First-principles data

Task: estimate the WC+SOC result for tetragonal YC2 [I4/mmm] (+1% biaxial strain in the (001) plane).
Answer: density of states N(E) averaged over approximately EF ± 0.2 eV 0.264 states/eV per atom and mean Fermi velocity ⟨vF⟩ 9.129 10⁵ m/s

Task: estimate the HISS result for InVO₄ [No. 88] (on the lattice of ScVO4).
Answer: lowest optical phonon frequency at Γ (imaginary shown as negative) 144.7 cm⁻¹

Task: estimate the r2SCAN result for YPt₂Pd [No. 123].
Answer: a 4.065 angstrom, lattice parameter c 4.160 angstrom, mass density 14.14 g/cc and average nearest-neighbour interatomic distance 2.875 angstrom

Task: estimate the vdW-DF2 result for PdMn₈ [No. 139] (on the lattice of PdNi8).
Answer: density of states N(E) averaged over approximately EF ± 0.2 eV 1.460 states/eV per atom

Task: estimate the SevenNet-l3i5 (machine-learned potential) result for KRbNaInF₆ [No. 216].
Answer: lowest optical phonon frequency at Γ (imaginary shown as negative) -66.90 cm⁻¹

Q: What does LDA give for W₃Mo [No. 25] (remark: doubtful)?
A: The density of states N(E) averaged over approximately EF ± 0.2 eV is 0.370 states/eV per atom.

Task: estimate the EAM (force field) result for ZrPd3 [Pm-3m] (remark: without LO-TO splitting).
Answer: top zone-centre optical mode 211 cm⁻¹

Q: What does HISS give for CsRb₃K₂As₂ [No. 156] (at 3 GPa)?
A: The volume per atom is 35.5 Å³/atom.

Q: What does PBEsol give for Li₃Cl₂At [No. 44] (+2.4% biaxial strain in the (001) plane, other dimensions held) (remark: without LO-TO splitting)?
A: The top zone-centre optical mode is 354 cm⁻¹.

Task: estimate the M08-SO result for Ba₃SrNb₂O₉ [No. 164] (+2.4% biaxial strain in the (0001) plane, other dimensions held).
Answer: calculated band-gap energy 7.26 eV

Task: estimate the PBEsol result for GaAl₇N₄As₄ [No. 160].
Answer: volume per atom 15.9 Å³/atom

Task: estimate the PBEsol result for Sc₃Ru₂Ga [No. 123].
Answer: resistivity ρ at 300 K 10.0 uOhm cm

Q: What does optB88-vdW give for SrCuPtSn₂ [No. 119] (remark: doubtful: it includes the strain energy of another functional's geometry)?
A: The formation energy is -0.53 eV atom⁻¹.

Task: estimate the PBEsol result for CaMg₂Pd₃ [No. 123] (on the lattice of CaMg2Ag3).
Answer: density of states N(E) averaged over approximately EF ± 0.2 eV 0.412 states/eV per atom

Q: What does PBEsol give for ZrTiV2N2 [Pm]?
A: The volume per atom is 11.9 Å³/atom.

Task: estimate the r2SCAN result for Mg₂Zn₂SeTe₃ [No. 115].
Answer: calculated lowest direct band-gap energy E_dir 2.200 eV

Q: What does N12 give for Cs₂CaCdBi₂ [No. 115]?
A: The volume per atom is 41.5 Å³/atom.

Q: What does rigid-ion Morse (force field) give for LiFeTi₂O₆ [No. 146] (remark: not the ground state; without LO-TO splitting)?
A: The top zone-centre optical mode is 832 cm⁻¹.

Task: estimate the EAM (force field) result for Ti₂MoNi [No. 123].
Answer: incompressibility 139 GPa

Q: What does r2SCAN give for RbScTe2 [R-3m] (-1% uniaxial strain along [1-100])?
A: The average strain perpendicular to the loading direction is 0.261 %.

Q: What does rVV10+SOC give for Sn₃ZrS₇Te [No. 156]?
A: The density of states N(E) averaged over approximately EF ± 0.4 eV is 0.174 states/eV per atom.

Q: What does HSE06 give for MgPb₂SnS₄ [No. 12]?
A: The calculated lowest direct band-gap energy E_dir is 1.119 eV.

Q: What does r²SCAN+D3(BJ)-ATM+SOC give for Sn₃Se₄Te₂ [No. 156] (at 3 GPa)?
A: The density of states N(E) averaged over approximately EF ± 0.2 eV is 0.171 states/eV per atom.

Task: estimate the r2SCAN result for Sr2Cr3As2O2 [I-4m2] (-3% biaxial strain in the (001) plane).
Answer: magnetization M 0.39 Bohr magnetons per atom

Q: What does TPSS give for antifluorite Na2S [Fm-3m]?
A: The volume per atom is 23.7 Å³/atom.
Measurements on it find a volume of 23.39 Å³/atom (diffraction).

Task: estimate the r²SCAN+D4 result for NaInO₂ [No. 166] (remark: without LO-TO splitting).
Answer: top zone-centre optical mode 498 cm⁻¹

Task: estimate the PBEsol result for BeCd₃S₂Se₂ [No. 160].
Answer: volume per atom 23.5 Å³/atom

Q: What does r2SCAN give for RbK₃Ag₄Se₄ [No. 107]?
A: The effective mass of electrons is 0.19 m_0.

Q: What does r2SCAN give for PtNi₅ [No. 10]?
A: The magnetization M is 0.72 Bohr magnetons per atom.

Q: What does PET-OMat-S (machine-learned potential) give for CrSi₂ [No. 70] (+2% biaxial strain in the (001) plane)?
A: The volume per atom is 12.2 Å³/atom.
In experiments on unstrained CrSi2 (P6422), the volume is 12.02 Å³/atom (diffraction).

Q: What does PET-OMAD-S (machine-learned potential) give for In₄SiGeS₂Te₄ [No. 38]?
A: The formation energy is -0.22 eV atom⁻¹.

Q: What does r2SCAN give for PbCdSnSe₃ [No. 156]?
A: The hole eff. mass (directional harmonic avg.) is 0.366 m_0.